Simulation summary

According to DFT-r2SCAN, V4C2PS (P-6m2) has a N(E) within ~0.2 eV of EF of 0.545 states/eV per atom. At the DFT-PBEsol level, rhombohedral Mg3Zn4O7 (R3m) shows a V/N of 11.8 Å³/atom. At the r2SCAN+D4 level, monoclinic SrZn2Cl5F (Cm) shows a V/N of 26.7 Å³/atom. At the r2SCAN+rVV10 level, tetragonal Ag2InGa (P4/mmm) shows a V/N of 18.4 Å³/atom. According to DFT-HSE06, triclinic MgCd3HgO5 (P1) has a hole effective mass mh* harmonically averaged over directions of 0.652 m_e. At the N12 level, RbYRuH6 (F-43m) (remark: doubtful) shows a hole effective mass mh* harmonically averaged over directions of 5.734 m_e. According to DFT-r2SCAN, GaAlAsSb (P3m1) (at 8 GPa) has a V/N of 23.3 Å³/atom. At the PET-MAD-S 1.6 (machine-learned potential) level, zinc-blende BeS ((110) plane strained biaxially by +2%) shows a strain energy Es of 7.883 meV atom⁻¹ and a direction-averaged in-plane stress σip (positive for tension) of 4.211 GPa. At the DFT-PBEsol level, ScNbGe (P4/nmm) shows a formation enthalpy of -0.69 eV atom⁻¹. According to PET-OMAD-S (machine-learned potential), half-Heusler TiNiSn (F-43m) has a shear modulus (VRH average) of 68.54 GPa, an E_VRH of 173.9 GPa, a C11 of 229.0 GPa, a C12 of 73.18 GPa, a C44 of 62.92 GPa and a Poisson's ratio νH in the Hill approximation of 0.268. Experimentally, it has a shear modulus of 67.5 GPa (half-Heusler, isotropic polycrystal, printed as c44, RUS), a Young's modulus of 171.6 GPa and a Poisson's ratio of 0.271 (half-Heusler, polycrystal, hot-pressed). According to DFT-r2SCAN, trigonal Ba2ZnH6 (P-3m1) ((0001) plane strained biaxially by +2.4%) has a min. optical phonon freq. at Γ (imag. as negative) of 95.58 cm⁻¹, a mean high-frequency relative permittivity of 5.166 and a directionally averaged long-wavelength refractive index of 2.273. According to DFT-r2SCAN, tetragonal K2TeBr4I2 (I4/m) ((001) plane strained biaxially by -3%) has a min. optical phonon freq. at Γ (imag. as negative) of 17.88 cm⁻¹, a mean high-frequency relative permittivity of 4.310, a directionally averaged long-wavelength refractive index of 2.076 and a linear birefringence (e-ray index minus o-ray index) of 0.171. At the DD-RSH-CAM level, monoclinic MgSnP2O8 (C2/m) shows a computed direct gap Eg,dir of 7.502 eV. According to DFT (LDA), monoclinic Pd3Ag2AuO6 (P2/m) has a N(E) within ~0.4 eV of EF of 0.347 states/eV per atom and a mixing enthalpy with respect to Pmmm PdAgO2 and Pmmm PdAuO2 of -13.55 meV atom⁻¹. At the DFT-PBEsol level, monoclinic Mg2Sc2MoWO8 (C2/m) (remark: not the ground state) shows a largest local magnetic moment (spin contribution) of 0.962 μ_B. According to DFT-PBEsol, rhombohedral Sn3Si5Ge8 (R3m) has a bulk modulus B of 66 GPa. At the DFT-HSE06 level, monoclinic InGaS2Se (Cm) ((001) plane strained biaxially by +0.75%) shows a min. optical phonon freq. at Γ (imag. as negative) of 38.39 cm⁻¹. According to DFT-PBEsol, tetragonal Ag2CdSiS4 (I-42m) (remark: doubtful) has an ε(0) of 9.9. At the DFT-HSE06 level, tetragonal Ag5InGe (P4/mmm) shows a computed E_gap of 0.00 eV. According to r2SCAN+D3(BJ), tetragonal MgLa2Hg3 (P4/mmm) has a formation enthalpy of -0.49 eV atom⁻¹. According to DFT-PBEsol, rhombohedral La4Ti3O12 (R-3) ((11-20) plane strained biaxially by +1.2%) has a strain energy Es of 3.066 meV atom⁻¹ and a direction-averaged in-plane stress σip (positive for tension) of 3.321 GPa. According to DFT-PBEsol, hexagonal Ti4CuAl5 (P-6m2) has a min. optical phonon freq. at Γ (imag. as negative) of 61.88 cm⁻¹, a phonon-limited basal-plane resistivity at 300 K of 33.41 μΩ-cm, a phonon-limited resistivity along the c axis at 300 K of 244.3 μΩ-cm, an electron-phonon mass enhancement parameter λ of 0.999 and an electronic mean free path ℓ at 300 K of 2.976 nm. According to SOGGA, CsRbIn2O2 (Cm) (remark: doubtful) has a mean high-frequency relative permittivity of 5.892 and a directionally averaged long-wavelength refractive index of 2.427. According to DFT-r2SCAN, hexagonal Au2SbTe (P-6m2) (keeping the Cu2SbTe lattice) has a c-axis resistivity–mean free path product of 8.783 10⁻¹⁶ Ω m².